DFT (r2SCAN) gives CdHgSSe (R3m, #160) (under uniaxial strain of -1.5% in the [0001] direction) an average volume per atom of 27.4 Å3/atom. DFT (PBE) predicts that 4H-SiC (biaxial ε∥ = +3.6%, (0001) plane) has an average volume per atom of 11.2 Å3/atom. When unstrained SiC (R3m) is measured, the volume is 10.33 Å³/atom (diffraction). PET-MAD-S 1.6 (machine-learned potential) gives cubic perovskite CsSrF3 an average volume per atom of 21.6 Å3/atom. DFT (PBEsol) gives ZrTi2VSi4 (Pmm2, #25) (under an applied pressure of 8 GPa) an average volume per atom of 14.2 Å3/atom. PET-OMat-S (machine-learned potential) predicts that NbRuCo (Imma, #74) (biaxial ε∥ = +1%, (100) plane) has an average volume per atom of 14.3 Å3/atom. DFT (PBE) gives Ga5AlP5As (Cm, #8) (under an applied pressure of 1 GPa) an average volume per atom of 21.6 Å3/atom. DFT (PBEsol) gives FeCo (R-3m, #166) an average volume per atom of 10.7 Å3/atom. Measurements on FeCo (Pm-3m) find a volume of 11.66 Å³/atom (diffraction). MACE-MPA-0 (machine-learned potential) predicts that BaAuInAs2 (P3m1) (+1.5% uniaxial strain along [0001]) has an average volume per atom of 28.8 Å3/atom. DFT (PBE) gives K2MgCrF6 (I4/mmm) (at 10 GPa) an average volume per atom of 12.6 Å3/atom. PET-MAD-S 1.6 (machine-learned potential) gives AuScGa2 (Fm-3m, #225) an average volume per atom of 17.2 Å3/atom. DFT (PBEsol) predicts that Hf2TiO6 (I4/mmm, #139) has an average volume per atom of 10.1 Å3/atom. rev-vdW-DF2 predicts that Ge2TeS (P4/mmm, #123) has an average volume per atom of 24.4 Å3/atom. DFT (r2SCAN) gives In5P4As (I-4m2, #119) an average volume per atom of 26.3 Å3/atom. DFT (PBEsol) predicts that Sn3Ge6Si (R3m, #160) (biaxial ε∥ = +0.5%, (0001) plane) has an average volume per atom of 26.2 Å3/atom. DFT (r2SCAN) gives cubic perovskite RbZnF3 (Pm-3m, #221) an average volume per atom of 13.9 Å3/atom. Experiment gives RbZnF3 (P63/mmc) a volume of 14.50 Å³/atom (diffraction). DFT (PBEsol) gives HfZr3C3N (R3m) (+1.6% biaxial strain in the (0001) plane) an average volume per atom of 12.7 Å3/atom. PET-OMat-S (machine-learned potential) predicts that HfZr2N3 (I4/mmm) has an average volume per atom of 12.0 Å3/atom. DFT (PBEsol) predicts that AgCrO2 (C2/m, #12) (biaxial ε∥ = -0.75%, (010) plane) has an average volume per atom of 11.4 Å3/atom. In the lab, unstrained AgCrO2 (R-3m) shows a volume of 11.90 Å³/atom (diffraction). DFT (PBE) predicts that RuNi3Ge3Si (Pm) has an average volume per atom of 13.7 Å3/atom. SevenNet-l3i5 (machine-learned potential) predicts that B2 TiRu (Pm-3m, #221) has an average volume per atom of 14.7 Å3/atom. As measured, it has a volume of 14.42 Å³/atom (diffraction). PET-OMat-S (machine-learned potential) gives Zn5S4Se (Cm, #8) an average volume per atom of 20.8 Å3/atom. PET-OMAD-S (machine-learned potential) gives HfZrV2Si2Ge2 (Pmm2, #25) (under uniaxial strain of -2.25% in the [001] direction) an average volume per atom of 15.8 Å3/atom. DFT (PBEsol) gives Cd3Zn2Se5 (R3m, #160) (biaxial ε∥ = +1.5%, (11-20) plane) an average volume per atom of 26.2 Å3/atom. PET-MAD-S 1.6 (machine-learned potential) gives LuPtSn (P-62m, #189) (biaxial ε∥ = +3%, (0001) plane) an average volume per atom of 21.1 Å3/atom.